{"compound": "Ba2ScFeO6", "space_group": "P4/mmm", "system": "parallel spin alignment", "method": "BLYP", "largest atomic spin magnetic moment [μ_B]": 2.618}
{"compound": "CdHg2S3", "space_group": "Cc", "method": "SevenNet-0 (machine-learned potential)", "heat of formation [eV atom⁻¹]": -0.29}
{"compound": "GaBP2", "space_group": "R3m", "method": "PBEsol", "remark": "without LO-TO splitting", "highest optical phonon frequency at Γ [cm^-1]": 750}
{"compound": "sigma-phase Ta2Al", "method": "HSE06", "theoretical energy gap [eV]": 0.00, "lab value": "band gap = 0 eV (metallic, no gap)"}
{"compound": "PbCdSe2", "space_group": "I-42d", "method": "DD-RSH-CAM", "theoretical lowest direct bandgap [eV]": 2.356}
{"compound": "YSn3", "space_group": "Pm-3m", "system": "in the USn3 lattice", "method": "MACE-MPA-0 (machine-learned potential)", "longitudinal wave velocity of the polycrystalline aggregate [km s⁻¹]": 3.801, "isotropic aggregate VS [km s⁻¹]": 1.623, "ΘD (elastic) [K]": 186.3, "lab value": "unstrained YSn3 (Pm-3m): Debye temperature = 210 K (calorimetric)"}
{"compound": "CrIr2Zn", "space_group": "P4/mmm", "method": "PBEsol", "lowest optical phonon frequency at Γ (imaginary shown as negative) [cm^-1]": 101.0}
{"compound": "Zr3TaGa2", "space_group": "P-3m1", "system": "in the Zr3TaSn2 lattice", "method": "HSE06", "theoretical energy gap [eV]": 0.00}
{"compound": "Co2PtNi", "space_group": "Amm2", "system": "-3% biaxial strain in the (100) plane", "method": "PBEsol+DMFT", "largest long-lived d-shell local moment in the paramagnetic state [μ_B]": 0.968, "maximum equal-time d-shell moment [μ_B]": 1.667, "quasiparticle mass renormalization": 2.201}
{"compound": "Cu2HfP2", "space_group": "P-3m1", "system": "-1.5% biaxial strain in the (0001) plane", "method": "r²SCAN", "cell volume per atom [Å³/atom]": 14.9}
{"compound": "laitakarite (Bi4Se3)", "space_group": "R-3m", "system": "uniaxial strain ∥ [11-20]: -1.2%", "method": "vdW-DF3-opt2", "E_strained − E_unstrained [meV/atom]": 0.538, "σ_uniaxial (tensile > 0) [GPa]": -0.488}
{"compound": "Mn2NiGaN", "space_group": "P4/mmm", "method": "LDA", "remark": "doubtful: it includes the strain energy of another functional's geometry", "heat of formation [eV atom⁻¹]": -0.39}
{"compound": "YFe2Ge2", "space_group": "I4/mmm", "method": "r²SCAN+rVV10", "DOS within ~0.2 eV of EF [states/eV per atom]": 0.337, "spin polarisation near the Fermi level [%]": -7.96, "largest atomic spin magnetic moment [μ_B]": 2.777}
{"compound": "Zr3Ru2Pt", "space_group": "P4/mmm", "system": "(001) plane strained biaxially by +3%", "method": "PBEsol", "DOS within ~0.2 eV of EF [states/eV per atom]": 0.893, "avg. in-plane stress (+ = tension) [GPa]": 3.532}
{"compound": "MgZnMo2N4", "space_group": "P-3m1", "method": "PBEsol", "effective mass of electrons [m₀]": 0.68}
{"compound": "Nb2MnFeIr2Al2", "space_group": "P-4m2", "method": "r²SCAN", "elastic stiffness constant C13 [GPa]": 168.6, "elastic stiffness constant C33 [GPa]": 342.5, "elastic stiffness constant C44 [GPa]": 125.0, "largest atomic spin magnetic moment [μ_B]": 1.690, "orbital contribution to the magnetic moment of the most magnetic element [μ_B]": -0.002, "νH": 0.294}